Calculated properties

Formula & Space group & Case & Method & Remark & Result & expt. \\
\hline
amorphous Al2O3 with 7.2 OH per nm² & - & Mo(CO)6 adsorbed on a full inhibitor layer of (dimethylamino)trimethylsilane (bound by SiMe3(NMe2) + H* → SiC3H9* + C2H7N; 2.7 per nm²), less one molecule per cell,, 1.11 nm² cell, gas at 10 Pa & transition-state theory on optB88-vdW//r²SCAN+rVV10 & not checked against measurements; one patch of a glass that a learned potential made; the slab has a lower form; with estimated vibrations & log10 of the equilibrium fractional coverage by the intact molecule at 250 °C, ignoring reactions -5.1 & - \\
interstitial F at the (131) twin boundary in C54 TiSi2 & - & one solute atom per 0.73 nm², with a the shortest axis and c the longest & r²SCAN & not checked against measurements & most negative segregation energy from an interstitial site in bulk TiSi2 (negative if segregation is favoured) -1.00 eV & - \\
α-AlF3(01-12) at its fivefold site & - & reaction Al(NMe2)* + F* + HNMe2(g) → Al(NMe2)2* + HF(g) at a top Al atom (originally bonded to 5 F), 1.92 nm² cell & r²SCAN+rVV10 & not checked against measurements; a state may be metastable & reaction energy of ligand uptake 1.79 eV & - \\
amorphous Ga-Zn oxide (Ga:Zn = 1:5) & - & O atom (neighbours Ga at 1.79 Å (which has 4 O), Zn at 1.92 Å (3 O), Zn at 1.93 Å (4 O); 2.71 Å from the defect) at an O vacancy (charge 0; the missing O was bonded to 1 Ga and 2 Zn; nearest metals Ga at 1.6 Å, Zn at 1.6 Å, Zn at 1.7 Å, Zn at 3.2 Å and Ga at 3.3 Å) & HSE06 ΔSCF on r²SCAN geometries & not checked against measurements; a learned potential made the glass & O 1s chemical shift in binding energy, referenced to the average of all O sites in the defect-free film 0.17 eV & - \\
rock salt Al0.75Sc0.25N with P on 8.33% of the anion sites & - & stress-free, one quasi-random Al36Sc12P4N44 cell & HSE06 on r²SCAN+rVV10 geometries & not checked against measurements & ΔE_VBM with respect to the wurtzite phase (aligned at anion sites) 0.89 eV; CBM relative to wurtzite CBM (aligned at the anions) 0.05 eV & - \\
ordered PbZr0.5Ti0.5O3 & R3m & interstitial P & HSE & the guest may have taken a host atom's site & closest phosphorus–titanium distance, charge state -3 2.38 Å & - \\
ionizing electron–C2H5Br collision in the gas phase that yields the CH2Br cation, a neutral CH3 fragment and 2 free electrons & - & parent molecule: bromoethane & B2GP-PLYP-D3(BJ)//ωB97X-D3(BJ) & this method's mean absolute error is over its lab check's limit & 0 K thermochemical limit for the reaction 12.31 eV & - \\
Si22C22O33H66 model of organosilicate glass (SiCOH) with a methyl-to-silicon ratio of 1 & - & one Ne atom & r²SCAN+rVV10 & not checked against measurements; the glass is a bond-switching model; in some cells the gas only turns or shifts at the saddle, or what the saddle joins is unconfirmed, or the barrier is only a lower bound for its path, or one of the path's saddles is unconfirmed, so the barrier may be too low & activation energy for permeation, from the gas phase to the top of the easiest path through the glass (median of 5 cells) 0.13 eV; activation energy for permeation with ZPE correction (peak of the most favourable route through the glass, measured from the free gas, median across 5 cells) 0.14 eV; 5-cell median of the bottleneck energy on the easiest diffusion path through the glass, relative to the most stable site 0.26 eV; median ZPE-corrected diffusion barrier over 5 cells, from the most stable site to the highest point of the easiest path through the amorphous network 0.26 eV & - \\
N on O's site in amorphous In2O3 & - & at an O site originally bonded to In at 2.04 Å, In at 2.05 Å, In at 2.10 Å & r²SCAN & a learned potential made the glass; not checked against measurements, and a related check on crystals missed; a single hole may be bound too weakly; one site in one model; may include the glass's own relaxation & donor ionization energy (+/0) -0.38 eV; transition level ε(0/−) measured down from the CBM 0.16 eV; transition level ε(+/0) measured from the VBM 1.56 eV; acceptor ionization energy (0/−) 1.02 eV & - \\
supported Pd_5 cluster on a graphene sheet & - & without surface reaction & r²SCAN+rVV10 & this method missed its lab check & energy of the heaped or upright form less the flat-lying form -1.31 eV & - \\
Lu-doped, O-deficient tetragonal ZrO2 (P42/nmc) with Lu on 6.25% of cation sites and compensating vacancies on 1.56% of O sites & - & in-plane lattice fixed to the polar phase's (001) plane at -2% biaxial strain, most stable orientation of this phase, one Zr30Lu2O63 special quasirandom structure & r²SCAN+rVV10 & - & effective coordination number of Lu 7.6; average bond length of Lu 2.270 Å; effective coordination number of Zr 6.9; average bond length of Zr 2.150 Å; effective coordination number of O 3.5; average bond length of O 2.157 Å & - \\
amorphous phase of In-Ga-Zn-O with 1:3:6 cation stoichiometry & - & O atom (bonded to 1 In and 2 Zn; 2.55 Å from the defect) at an O vacancy holding one H (charge -1; as H on metal; the missing O was bonded to 1 In, 2 Ga and 1 Zn; nearest metals Ga at 1.7 Å, Ga at 1.7 Å, Zn at 1.9 Å, In at 2.6 Å and Ga at 3.2 Å) & LAK on r²SCAN geometries & such values missed their lab check; a learned potential made the glass; metals trap two of the electrons, and in HSE06 such forms are almost never as stable as charge +1 & C_Q(¹⁷O) -3.06 MHz & - \\
Ge-doped polar orthorhombic Hf0.5Zr0.5O2 (Pca2₁) with Ge on 3.12% of cation sites & - & zero external stress, one Zr16Hf15GeO64 SQS supercell, one domain, index 1 for the long axis and 3 for the polar axis, pointing along P relative to fluorite & GGA-PBEsol & not checked against measurements & stress-form piezoelectric constant (e33) -1.51 C/m²; stress-form piezoelectric constant (e31) -1.80 C/m²; stress-form piezoelectric constant (e32) -1.65 C/m²; stress-form piezoelectric constant (e15) -0.30 C/m²; stress-form piezoelectric constant (e24) 0.78 C/m² & - \\
fluorite-type ScH2 & Fm-3m & - & r²SCAN+rVV10//rev-vdW-DF2 & not checked against measurements; counts from a magnetic state of an element, which rev-vdW-DF2 finds nonmagnetic & formation energy -0.8 eV atom⁻¹ & formation enthalpy -201 kJ/mol \\
HfZrO4 & Pc & Al on Hf's site, polar orthorhombic phase, Hf and Zr in alternate (001) planes, charge +1, spin 1, about C1 symmetry, nucleus: O with 1 Al at 1.94 Å, 1 Zr at 2.41 Å and 1 Hf at 2.57 Å, with the most spin & DD-PBE0 on HSE06 geometries & a lower, rearranged state exists & Fermi contact hyperfine coupling a_iso of ¹⁷O -25.5 MHz; electron–nuclear dipolar coupling constant T for ¹⁷O (A∥ = A_iso + 2T) -63.3 MHz; e²qQ/h for ¹⁷O -13.8 MHz; spin-up minus spin-down electron count in the atom's Voronoi cell 0.883 electrons & - \\
gaseous MoCl4I & - & name: tetrachloroiodomolybdenum & binary-encounter-Bethe (BEB) theory on Hartree-Fock orbitals with an ωB97M-V threshold & not checked against measurements; its ionization threshold is unsure; Hartree-Fock's electronic state may differ from DFT's & maximum total electron ionization cross section σ_max 20.3 Å²; electron kinetic energy at the ionisation cross-section peak (E_peak) 69 eV & - \\